DFT results

formula  space group  system  theory  remark  result  lab value
AgCuGeSe3(010) slab  Cm  6.2 Å thin film  PBE  -  ionization energy 5.03 eV  -
SnPtS4  -  2D slab  r²SCAN  -  ionization energy 6.40 eV  -
IrNiGeSi  Pmc21  -  PET-OMat-S (machine-learned potential)  -  incompressibility 169 GPa  -
indium nitride  F-43m  -  r²SCAN  -  V/N 15.7 Å³ per atom  InN (P63mc): volume 15.39 Å³/atom (diffraction)
ordered CdS0.75Se0.25(010) slab  Cm  10.6 Å thin film  PET-MAD-S 1.6+D3(BJ) (machine-learned potential)  -  specific surface energy 0.51 J m⁻²  -
WMo6  C2/m  (110) surface, 8.6 Å film  PBEsol  -  specific surface energy 3.37 J m⁻²  -
hafnium diselenide  -  2D slab  PBEsol  -  lattice constant a 3.710 Å; mean NN distance 2.655 Å; height difference Δz between the highest and lowest atoms 3.137 Å; average distance between Hf and its 6 nearest neighbours 2.655 Å  -
ZrAlB4  Pmmm  substitutional vanadium on the Zr site, biaxial ε_∥ = +1% in (001) ∥ {10-10}_hex of the parent lattice, 1 of every 4  PBE  -  lattice constant a 3.143 Å; lattice constant b 3.458 Å; c lattice constant 5.250 Å; average distance from the impurity site to the 12 nearest atoms 2.458 Å; volumetric strain based on volume per atom -0.938 %  -
MgTaN2  P4/mmm  (110) surface, 10.9 Å film  PBEsol  -  specific surface energy 1.34 J m⁻²  -
HfSSe  -  neutral Va_Se (site 1 of 3) in a sheet, periodic cell with 27 atoms  PBEsol  -  height difference Δz between the highest and lowest atoms 3.415 Å; average outward movement of the atoms coordinating the defect site 0.306 Å; maximum host-atom displacement 0.318 Å  -
LaYAg2W4O16  C2  -  SevenNet-0 (machine-learned potential)  -  G_H 21.52 GPa; E_Hill 58.95 GPa; frequency of the highest optical mode at Γ in the computed cell 873.6 cm^-1; alloy formation enthalpy from the C2/m parent compounds LaAgW2O8 and YAgW2O8 4.201 meV/atom  -
Pb2SSe  C2/m  (010) surface, 4.2 Å film  LDA  -  specific surface energy 0.35 J m⁻²  -
W  Im-3m  (110) surface, 6.7 Å film  PW91  doubtful: it includes the strain energy of another functional's geometry  specific surface energy 3.24 J m⁻²  W (Im-3m): mean surface energy 2.9 J/m²
Fe3Si  Fm-3m  (110) surface, 5.9 Å film  WC  -  workfunction 4.67 eV  -
HfNbCN(11-20) slab  R3m  6.4 Å thin film  PET-OMAD-S (machine-learned potential)  -  specific surface energy 3.09 J m⁻²  -
HfSeTe  P3m1  neutral Se_Te, 27-atom cell, chemical potentials of the pure elements  MACE-MPA-0 (machine-learned potential)  doubtful: it includes the strain energy of another functional's geometry  defect formation energy -0.89 eV  -
ordered KTa0.5Nb0.5O3  P4mm  -  MACE-MPA-0 (machine-learned potential)  -  V/N 13.4 Å³ per atom  -
MnGaGe  P4/nmm  (001) surface, 17.6 Å film  PBE  -  workfunction 4.73 eV  -
Zr2CN(11-20) slab  R-3m  4.9 Å thin film  MACE-MPA-0 (machine-learned potential)  -  specific surface energy 3.02 J m⁻²  -
In6SbAs2P3  P31m  -  PBEsol  -  calculated energy gap 0.00 eV  -
iron monoboride  Cmcm  -  PBE  -  calculated energy gap 0.00 eV  FeB (Pnma): band gap 0 eV (a metal, no gap)
corundum-type titanium(III) oxide  R-3c  -  optB88-vdW  doubtful  density of states within about 0.4 eV of the Fermi energy 0.499 states/eV per atom  -
ordered Ta0.5Nb0.5P  P-6m2  -  LDA  -  density of states within about 0.4 eV of the Fermi energy 0.253 states/eV per atom  -
TiGeO4(010) slab  Cmmm  6.5 Å thin film  PET-OMAD-S (machine-learned potential)  -  specific surface energy 0.76 J m⁻²  -